Simulation summary

InGa3PSb3 (P3m1), on the lattice of InGa3PAs3 by r2SCAN+SOC -> density of states within about 0.2 eV of the Fermi level 0.111 states/eV per atom
MgV2O5 (Cmcm) by PBEsol -> net moment 0.25 μB/atom
K2Li2SrP2 (R-3m) by MACE-MPA-0 (machine-learned potential) -> elastic constant C44 3.76 GPa, Poisson's ratio (Hill average) 0.267
SrZn2O3 (Immm), -4.5% biaxial strain parallel to (001), zero out-of-plane strain by optB86b-vdW -> calculated band gap 1.45 eV
P4S5 (P21) by vdW-DF-C09 -> calculated band gap 2.24 eV
C5H3ClN2O2 (P1), at 2 GPa by LDA -> volume 9.4 Å³/atom; vs expt.: C5H3ClN2O2 (P1) at ambient pressure: volume 11.50 Å³/atom (100 K, diffraction)
ZrPdCuSn (F-43m) by PBEsol (remark: without LO-TO splitting) -> top optical phonon 168 cm-1
Cs3SbS3 (R3m) by PBEsol -> lowest optical phonon at the zone centre (negative if imaginary) 38.55 cm⁻¹, mean electronic relative permittivity 4.214, long-wavelength refractive index (mean over directions) 2.053, birefringence (extraordinary less ordinary index) -0.115
Ca3GeO (Imma) by HSE06 (remark: without LO-TO splitting) -> top optical phonon 382 cm-1
Pt3TeS5 (Cm), [010] axis strained by +3%, remaining dimensions unchanged by rVV10 -> density of states within about 0.2 eV of the Fermi level 0.134 states/eV per atom, energy relative to the unstrained cell 9.556 meV/atom, uniaxial stress, positive in tension 4.824 GPa
ZnAl2GeN4 (I-42m) by PBE0 -> calculated band gap 4.94 eV
CaPdH2 (R-3m) by r2SCAN (remark: without LO-TO splitting) -> top optical phonon 1887 cm-1
BaSr2CaTe4 (P2/m) by r2SCAN+SOC -> energy of formation -2.00 eV/atom
SnSiTe3 (P-31m) by rVV10 -> volume 32.5 Å³/atom
Pd2AgZn (P4/mmm) by HSE06 -> volume 15.2 Å³/atom
Ga3PSb2 (I-4m2), at 0.5 GPa by r2SCAN -> calculated smallest direct gap 0.476 eV